According to DFT-PBEsol, delafossite AgInO2 has a cell volume per atom of 14.7 Å^3/atom. When it is measured, the volume is 14.63 Å³/atom (diffraction).

At the PET-OMat-S+D3(BJ) (machine-learned potential) level, S2 Se4 Sn3 (space group C2/m, no. 12) (C2/m ordered phase, 56% dissimilar pairs) shows a formation energy per atom of -0.43 eV per atom.